{"compound": "LaTiGe", "space_group": "No. 129", "method": "PBE", "cell volume per atom [Å3/atom]": 23.9}
{"compound": "GeSi₂O₆", "space_group": "No. 5", "system": "(001) in-plane biaxial strain of +1%", "method": "PBE", "cell volume per atom [Å3/atom]": 13.9}
{"compound": "TaNbN₂", "space_group": "No. 187", "method": "LDA", "cell volume per atom [Å3/atom]": 10.4}
{"compound": "Al₂PAs", "space_group": "No. 156", "system": "strained +1.2% in shear between [0001] and [1-100]", "method": "PBEsol", "direction-averaged hole mass m_h (harmonic mean) [m_e]": 0.348, "E(ε) − E(0) [meV per atom]": 0.324, "shear stress σ_s [GPa]": 0.399}
{"compound": "NbS2", "space_group": "P-3m1", "method": "LDA (VWN)", "electronic density of states near the Fermi level (within about 0.2 eV) [states/eV per atom]": 0.538, "mean carrier speed at the Fermi energy [10⁵ m/s]": 4.899}
{"compound": "W2TeO9", "space_group": "P4/mmm", "system": "+2% biaxial strain in the (001) plane", "method": "PBEsol", "electronic density of states near the Fermi level (within about 0.4 eV) [states/eV per atom]": 0.259, "E(ε) − E(0) [meV per atom]": 18.94, "⟨σ_∥⟩ (tension positive) [GPa]": 10.68}
{"compound": "Al₂SeS", "space_group": "No. 160", "method": "r²SCAN+D3(BJ)", "E_f [eV/atom]": -0.92}
{"compound": "Cs₂PdAs₂", "space_group": "No. 63", "method": "PET-OMat-S (machine-learned potential)", "remark": "without LO-TO splitting", "highest optical phonon frequency at Γ [cm⁻¹]": 280}
{"compound": "PdNiIn₂", "space_group": "No. 11", "method": "PBE", "mean distance between the In site and its first-shell neighbors [Å]": 2.793}
{"compound": "HfSeTe", "space_group": "No. 10", "system": "+2.4% strain applied along the [100] axis", "method": "vdW-DF-cx", "E(ε) − E(0) [meV per atom]": 2.063, "longitudinal stress in uniaxial tension (+) or compression (−) [GPa]": 0.933}
{"compound": "Ti₂SiGe₃", "space_group": "No. 5", "system": "+0.5% strain applied along the [001] axis", "method": "PET-MAD-S 1.6 (machine-learned potential)", "cell volume per atom [Å3/atom]": 15.4}
{"compound": "Ga₂Al₃P₂As₃", "space_group": "No. 160", "method": "PET-MAD-S 1.6 (machine-learned potential)", "E_f [eV/atom]": -0.58}
{"compound": "Cu₂TeSe", "space_group": "No. 187", "system": "(0001) in-plane biaxial strain of -1%", "method": "PBE", "strain perpendicular to the (0001) plane [%]": 1.406}
{"compound": "GaBNAs", "space_group": "No. 160", "method": "PET-OMat-S (machine-learned potential)", "E_f [eV/atom]": -0.27}
{"compound": "GeSiS₂Se₂", "space_group": "No. 5", "system": "C2-type order, 50% pairs of dissimilar atoms", "method": "rSCAN", "remark": "doubtful: it includes the strain energy of another functional's geometry", "relative energy vs. the C2 ordering with 67% heteroatomic pairs [meV per atom]": 1.808}
{"compound": "CdHg₃Zn₂Te₆", "space_group": "No. 156", "method": "Stillinger-Weber (force field)", "C44 [GPa]": 13.82, "ν_VRH": 0.337, "isotropic aggregate V_P [km/s]": 3.141, "aggregate shear-wave velocity V_S [km/s]": 1.559, "θ_D from elastic constants [K]": 164.4}
{"compound": "SrHfO₃", "space_group": "No. 74", "system": "-1% strain applied along the [100] axis", "lab value": "SrHfO3 (Pnma): band gap 6.1 eV (film, spectroscopic ellipsometry)", "method": "HSE06@PBE", "computed direct band gap [eV]": 5.925}
{"compound": "LuFeBC", "space_group": "No. 99", "method": "PBEsol", "E_f [eV/atom]": -0.23}
{"compound": "Si₂GeSn", "space_group": "No. 115", "method": "PBE", "remark": "doubtful: the gap is so narrow that the bands may be crossed or inverted", "computed electronic band gap [eV]": 0.11}
{"compound": "In₇GaAs₆Sb₂", "space_group": "No. 6", "method": "PBEsol", "a [Å]": 10.64, "lattice parameter b [Å]": 4.345, "unit cell dimension c [Å]": 10.66, "density ρ [g/cm3]": 5.603, "mean distance to the closest neighbouring atom [Å]": 2.619, "β angle of the conventional unit cell [°]": 109.5}
{"compound": "CoNiSi₂", "space_group": "No. 31", "system": "(100) in-plane biaxial strain of -0.5%", "method": "GFN1-xTB (tight binding)", "E(ε) − E(0) [meV per atom]": 0.452, "⟨σ_∥⟩ (tension positive) [GPa]": -0.814}
{"compound": "Ba2SrTi3O9", "space_group": "Cmmm", "method": "MACE-MPA-0+D3(BJ) (machine-learned potential)", "cell volume per atom [Å3/atom]": 12.6}
{"compound": "spinel Si₃N₄", "system": "at 6 GPa", "lab value": "Si3N4 (γ, spinel, Fd-3m) at ambient pressure: band gap 5.05 eV (direct)", "method": "PBE", "computed direct band gap [eV]": 3.488}
{"compound": "W", "space_group": "No. 229", "lab value": "bulk modulus 310 GPa (bcc, 298 K)", "method": "SCAN", "bulk modulus [GPa]": 343}